Formula & Symmetry & Case & Method & Result & experimental value \\
\hline
KBa$_{2}$SbO$_{5}$ & Immm & using the KBa$_{2}$BiO$_{5}$ cell parameters & r²SCAN+rVV10 & computed smallest direct gap 2.799 eV & - \\
CsLaMo$_{2}$O$_{8}$ & P$\bar{3}$m1 & - & DFT-HSE06 & computed smallest direct gap 5.692 eV & - \\
Mo$_{2}$W$_{2}$Se$_{7}$S & Cm & -1.5% [001] uniaxial strain, lateral dimensions fixed & HSE06+D3(BJ) & computed smallest direct gap 1.585 eV & - \\
alpha-Cs$_{3}$Sb$_{2}$Cl$_{9}$ & P$\bar{3}$m1 & using the Cs$_{3}$As$_{2}$Cl$_{9}$ cell parameters & DFT-HSE06 & computed smallest direct gap 2.963 eV & unstrained Cs3Sb2Cl9 (orthorhombic beta phase, Pnma): optical gap 2.98 eV (UV-vis diffuse reflectance) \\
C2INO & P-1 & - & DD-RSH-CAM & computed smallest direct gap 5.674 eV & - \\
kesterite Cu$_{2}$CdGeSe$_{4}$ & - & - & HLE17 & computed smallest direct gap 0.449 eV & Cu2CdGeSe4 (tetragonal stannite, I-42m): band gap 1.2 eV (single crystal, 300 K, optical absorption) \\
LiScS$_{2}$ & P$\bar{3}$m1 & - & DFT-HSE06 & computed smallest direct gap 3.491 eV & - \\
zinc blende ZnS & F$\bar{4}$3m & +0.8% biaxial strain parallel to (110) & DFT-HSE06 & computed smallest direct gap 3.219 eV; energy relative to the unstrained cell 0.872 meV/atom; mean in-plane stress, positive in tension 1.128 GPa & unstrained ZnS (β, F-43m): band gap 3.6 eV (0 K) \\